crystal, symmetry, case, expt., functional, remark, result
Ba2LaSbO6, R-3, "point defect Mg_{La}, on 1 of 4 sublattice sites", -, BLYP, doubtful, net spin magnetic moment per cell 0.000 μ_B; maximum atom-resolved spin moment 0.000 μ_B
W3S5Se, Cm, "point defect Ta_{W} (next to 5 S and 1 Se), on 1 of 9 sublattice sites", -, PET-MAD-S 1.6+D3(BJ) (machine-learned potential), -, substitution energy -1.10 eV
MnFePtNi, P4mm, "(110) facet, d_slab = 7.6 Å", -, r2SCAN, -, work function Φ 4.64 eV
ordered Zn0.25Cd0.75Se, I-42m, -, -, PBE+D3(BJ), -, average electron effective mass 0.14 m₀
LaYGeI2, R3m, "two-dimensional crystal, layer number N = 1", -, PET-OMAD-S+D3(BJ) (machine-learned potential), -, cleaving energy 0.44 J/m^2
TiSe2O6, P21/c, -, -, PBE, doubtful: it includes the strain energy of another functional's geometry, formation energy from the elements -1.48 eV per atom
BiSb3Se2TeS3, -, two-dimensional crystal, -, PBE, doubtful: it includes the strain energy of another functional's geometry, ΔE_mix vs. isostructural 2D BiSb3Se2Te4 and 2D BiSb3Se2S4 3.724 meV atom⁻¹
AuFeSe2, R3m, -, -, PBE, -, V/N 24.2 Å^3/atom
rock-salt BaS, Fm-3m, -, -, PBEsol, -, largest normal-mode wavenumber at the simulation cell's Brillouin-zone center 173.4 1/cm
Mg2GeSiO6, R3, -, -, HSE06@PBE, -, calculated maximum gap around the Fermi energy 6.463 eV; calculated HOMO-LUMO energy gap ΔEHL 6.463 eV
Mg3P2O8, R-3m, -, "Mg3P2O8 (farringtonite, P21/c): density 2.76 g/cm³ (calculated from X-ray cell)", PBEsol, -, ρ 3.470 g/cm^3; mean NN distance 1.646 Å; unit cell dimension a 5.194 Å; lattice constant c 16.15 Å; average bond length from Mg to its 6 closest atoms 2.242 Å
Mg3TeSe2, Cmc21, -, -, HSE06+D3(BJ), doubtful: it includes the strain energy of another functional's geometry, formation energy referenced to the P63mc phases of MgTe and MgSe 5.255 meV atom⁻¹
ordered Ga0.5Al0.5P, P3m1, "(11-20) facet, d_slab = 7.6 Å", -, LDA, -, surface energy σ 0.94 J/m^2
CdIn3, P63/mmc, "(0001) facet, d_slab = 13.5 Å", -, PBE, doubtful, D(EF) 0.470 states/eV per atom
GeSb2S2Te2, R3m, "sheet, 1 layer", -, rev-vdW-DF2, doubtful, electron affinity χ 4.98 eV
LaLuO3, P3m1, "(11-20) surface, 7.5 Å film", -, MACE-MPA-0+D3(BJ) (machine-learned potential), -, surface energy σ 1.35 J/m^2
WSSe, -, "point defect V_{W}^{0} in a sheet, relative to the pure elements, supercell of 36 atoms", -, PBEsol, -, defect formation energy 6.21 eV
ordered GeS0.5Se0.5, P21/m, -, -, PBE, -, hole effective mass mh* harmonically averaged over directions 0.470 m₀
ThWB4, Cmmm, -, -, revTPSS, -, N(E) within ~0.4 eV of EF 0.304 states/eV per atom
anatase-type ZrO2, -, "(110) facet, d_slab = 5.7 Å", "bulk ZrO2 (monoclinic, P21/c): smallest direct gap 5.3 eV (electron energy loss spectroscopy)", HSE06@PBE, -, calculated smallest valence-to-conduction band gap at the same k-point 5.798 eV
InS, P63/mmc, "two-dimensional crystal, 4-layer", "bulk InS (β, orthorhombic): smallest direct gap 2.58 eV", PBE0@PBE, -, calculated smallest valence-to-conduction band gap at the same k-point 2.369 eV
body-centered tetragonal ZnO, -, "(100) facet, d_slab = 11.1 Å", ZnO (P63mc): ionisation energy 7.82 eV (photothreshold), PBE0@PBE, -, E_vac − E_VBM 7.52 eV
Cs2BrCl, Fm-3m, -, -, PBE+D3(BJ), -, transverse sound velocity vt of the polycrystalline aggregate 1.456 km s⁻¹; Debye temperature from elastic wave velocities 143.6 K
ordered Ge0.25Si0.75, R-3m, -, -, r2SCAN, -, unit cell dimension a 4.894 Å; lattice constant c 12.77 Å
B33 ZrNi, -, "(001) facet, d_slab = 4.0 Å", -, PBE, -, surface energy σ 1.78 J/m^2
ordered CdSe0.5Te0.5, P3m1, -, -, r2SCAN, doubtful: it includes the strain energy of another functional's geometry, formation energy from the elements -0.63 eV per atom
cassiterite (SnO2), -, "(110) facet, d_slab = 13.5 Å", SnO2 (P42/mnm): ionisation energy 8.6 eV, LDA, -, E_vac − E_VBM 7.84 eV
In4P2AsSb, Cm, "(010) facet, d_slab = 10.7 Å", -, PET-OMat-S (machine-learned potential), -, surface energy σ 0.42 J/m^2
double perovskite Cs2NaYF6, -, "point defect H_{i}^{0}, relative to the pure elements, supercell of 30 atoms", -, PBE, -, defect formation energy 4.21 eV
MgCdZn3S5, R3m, "(11-20) facet, d_slab = 7.7 Å", -, LDA, -, E_vac − E_VBM 6.34 eV
GaN, Cmc21, "point defect Eu_{Ga}, -1.2% equibiaxial strain parallel to (11-20), Eu doping level 25%", -, revTPSS, -, net spin magnetic moment per cell 6 μ_B; maximum atom-resolved spin moment 6.007 μ_B
B1 NbC, -, -, -, PBEsol, -, N(E) within ~0.2 eV of EF 0.372 states/eV per atom; Fermi velocity averaged over the Fermi surface 7.968 10⁵ m/s